First-principles data

CHGNet 0.3.0 (machine-learned potential) run on Heusler TiFe2Sn (#225), +1% biaxial strain in the (001) plane finished: average volume per atom = 13.9 Å³ per atom [observed: unstrained TiFe2Sn (Fm-3m): volume = 13.96 Å³/atom (diffraction)]
DFT-PBEsol run on TiSi2N4 (#6), at 10 GPa finished: average volume per atom = 10.7 Å³ per atom
PET-OMat-S+D3(BJ) (machine-learned potential) run on SnPt2S6 (P-3m1), +1% biaxial strain in the (0001) plane finished: average volume per atom = 19.1 Å³ per atom
DFT (LDA) run on ordered NaBr0.75Cl0.25 (#221), +2% biaxial strain in the (001) plane finished: average volume per atom = 24.1 Å³ per atom
DFT-PBE run on Sr2BiAsO6 (#87) finished: average volume per atom = 14.1 Å³ per atom
DFT-PBE run on YLuSe2F2 (#166) finished: average volume per atom = 21.0 Å³ per atom
PET-OMat-S (machine-learned potential) run on tin carbide (SnC) (#186) finished: average volume per atom = 16.4 Å³ per atom
PET-OMat-S (machine-learned potential) run on La4PdNiO8 (C2/m), at 3 GPa (remark: not the ground state) finished: average volume per atom = 14.5 Å³ per atom
DFT-PBEsol run on K2AgFeF6 (#225) finished: average volume per atom = 15.7 Å³ per atom
DFT-PBEsol run on SiO2 (I4/mmm) finished: average volume per atom = 17.6 Å³ per atom [observed: SiO2 (P3221): volume = 12.55 Å³/atom (diffraction)]
DFT-PBEsol run on Cu3Zn (#47) finished: average volume per atom = 11.9 Å³ per atom
rev-vdW-DF2 run on CdPbO2 (#99) finished: average volume per atom = 17.8 Å³ per atom
SevenNet-0 (machine-learned potential) run on WTi4C5 (#166) finished: average volume per atom = 10.2 Å³ per atom
PBE+D3(BJ) run on tin monoxide (SnO) (#31), -1% uniaxial strain along [001] finished: average volume per atom = 18.4 Å³ per atom [observed: unstrained SnO (P4/nmm): volume = 17.46 Å³/atom (diffraction)]
PBE+D3 run on MgIn2GeO6 (R3) finished: average volume per atom = 11.5 Å³ per atom
SevenNet-0 (machine-learned potential) run on Si4Ge3C (P-43m), +2% uniaxial strain along [111] finished: average volume per atom = 18.5 Å³ per atom
DFT-PBEsol run on potassium niobate (KNbO3) (#148) finished: average volume per atom = 15.0 Å³ per atom [observed: KNbO3 (P4mm): volume = 12.98 Å³/atom (diffraction)]
EAM (force field) run on NiCu5 (C2/m), +2% biaxial strain in the (001) plane finished: average volume per atom = 12.1 Å³ per atom
DFT-PBEsol run on Ga3P2As (#156), -1.6% biaxial strain in the (0001) plane finished: average volume per atom = 20.4 Å³ per atom
CHGNet 0.3.0 (machine-learned potential) run on NaMnSb (#129), +1% uniaxial strain along [110] finished: average volume per atom = 24.3 Å³ per atom
PET-OMat-S (machine-learned potential) run on CoW (#51) finished: average volume per atom = 13.2 Å³ per atom
PET-OMAD-S (machine-learned potential) run on In2SbBi (R3m), +0.8% biaxial strain in the (0001) plane finished: average volume per atom = 36.6 Å³ per atom
DFT (LDA) run on MnZnSb2O7 (C2) finished: average volume per atom = 13.6 Å³ per atom
PBEsol+D3(BJ) run on AlB2N3 (#187), at 4 GPa finished: average volume per atom = 9.2 Å³ per atom